First-principles data

| formula | space group | case | method | calculated band gap E$_{g}$ [eV] | observed |
|---|---|---|---|---|---|
| CsVS2 | C2/c | - | PBEsol+SOC | 0.00 | - |
| scheelite-type YVO$_{4}$ | I4$_{1}$/a | biaxial ε$_{∥}$ = -2%, (100) plane | MVS | 3.12 | YVO4 (I41/amd): optical gap = 3.78 eV (at an unstated temperature, by optical absorption, on a single crystal) |